First-principles data

GeSi5 (P3m1), (11-20) face, d_slab = 7.7 Å, hydrogen termination by HSE06@PBE => computed band-gap energy 1.85 eV
Al4SiO8 (C2/m), (001) face, thickness t = 7.4 Å by DFT-LDA => CBM depth below vacuum 4.64 eV
Zr2TiMoSi8 (P2) by r2SCAN meta-GGA => density of states within about 0.4 eV of the Fermi energy 0.309 states/eV per atom
GePb2 (I-4m2), neutral Pb vacancy (next to 4 Ge), 30-atom cell, Pb-rich by PET-OMat-S (machine-learned potential) => formation enthalpy 0.62 eV
Ru2Ir (P-3m1) by DFT (PBEsol) => density of states within about 0.2 eV of the Fermi energy 0.910 states/eV per atom, average Fermi velocity 6.051 10⁵ m/s
InAlAsBi (R3m) by DFT (PBE) => heat of formation -0.12 eV/atom
ordered Cd0.75Zn0.25Te0.75Se0.25 (R3m) by DFT (PBE) => formation energy referenced to the P-43m phases of Cd3ZnTe4 and Cd3ZnSe4 11.15 meV/atom, directionally averaged hole effective mass (harmonic mean) 0.178 m₀
In2AlPAs2 (Cm), (010) face, thickness t = 8.4 Å by PET-MAD-S 1.6 (machine-learned potential) => γ_surf 0.68 J/m2
hexagonal lanthanum sesquioxide (P-3m1) by PBE+D3(BJ) => computed largest energy gap near the Fermi level 3.836 eV, computed HOMO-LUMO gap 3.836 eV; vs measured: band gap 6.0 eV (approximate)
ScZrCo4 (F-43m), neutral Sc-on-Co antisite (Sc(Co)), supercell of 24 atoms by DFT (PBEsol) => mean radial displacement of the defect's first coordination shell (positive outward) 0.066 Å, largest displacement of a host atom 0.109 Å
ordered TaAs0.5P0.5 (P-6m2), (11-20) face, thickness t = 10.0 Å by DFT (PBEsol) => work function φ 4.28 eV
wurtzite CdO (P63mc), (11-20) surface, 7.3 Å film by HSE03 => CBM depth below vacuum 5.00 eV
Li2Nb2N3F3 (C2) by r2SCAN meta-GGA (remark: doubtful) => directionally averaged hole effective mass (harmonic mean) 1.136 m₀
In2MoO6 (P42/mnm), (001) face, thickness t = 4.8 Å by DFT (PBE) => CBM depth below vacuum 4.21 eV
LiAg2Br3 (P2/m), Ni atom occupying an Ag lattice site (Ni(Ag)) (site 2 of 3), 1 of 8 replaced by HSE03 => net spin magnetic moment per cell 1 μ_B, largest on-site spin moment 0.922 μ_B
Ti2VN3 (I4/mmm), (001) surface, 12.5 Å film by PET-OMat-S (machine-learned potential) => γ_surf 0.85 J/m2
cubic strontium titanium trioxide (Pm-3m) by AM05 => computed largest energy gap near the Fermi level 1.758 eV, computed HOMO-LUMO gap 1.758 eV; vs measured: band gap 3.2 eV (powder, photoelectrochemical photocurrent spectrum)
montroydite (mercury monoxide) (Pnma), Al atom occupying a Hg lattice site (Al(Hg)), 1 of 16 replaced by r²SCAN+D3(BJ) => cell length a 6.723 Å, lattice parameter b 5.324 Å, c lattice constant 3.529 Å, average distance from the impurity site to the 2 nearest atoms 1.784 Å, volume change per atom -2.871 %
YSc3O6 (R3) by DFT-LDA => computed band-gap energy 4.21 eV
ordered GaP0.2As0.8 (R3m), (11-20) face, thickness t = 6.0 Å by DFT-LDA => IP 5.14 eV
TiV3Al2C2 (P3m1), Cd atom occupying an Al lattice site (Cd(Al)) (next to 6 Al and 6 V), 1 of 8 replaced by AM05 => density of states within about 0.4 eV of the Fermi energy 0.513 states/eV per atom
sodium cuprate(III) (C2/m), (010) face, thickness t = 6.9 Å by r2SCAN meta-GGA => IP 3.94 eV
face-centered cubic copper, neutral vacancy (V(Cu)), supercell size: 27 atoms, reference: pure elements by SevenNet-0 (machine-learned potential) => formation enthalpy 0.93 eV; vs measured: Cu (fcc, Fm-3m): vacancy formation energy 1.17 eV (differential dilatometry)
Al2AsSb (P-4m2), neutral H interstitial, 32-atom cell by DFT (PBEsol) => largest displacement of a host atom 0.490 Å